Computed values

Li2ZnGe (space group F-43m) / B3LYP / volume 14.8 Å^3/atom [observed: volume = 14.28 Å³/atom (diffraction)]
VCl3 (space group R-3, no. 148) / GGA-PBEsol / volume 23.0 Å^3/atom [observed: volume = 22.62 Å³/atom (diffraction)]